DFT results

* FeB-type HfSi (Pnma, No. 62): HSE12s density of states within about 0.2 eV of the Fermi energy 0.178 states/eV per atom
* Mn2CoAl (F-43m), +0.5% uniaxial strain along [001]: HSE net magnetic moment μ 2.0 μ_B/atom [lab value: unstrained Mn2CoAl (F-43m): saturation moment per atom = 0.5 μB (polycrystal, 5 K, SQUID magnetometry)]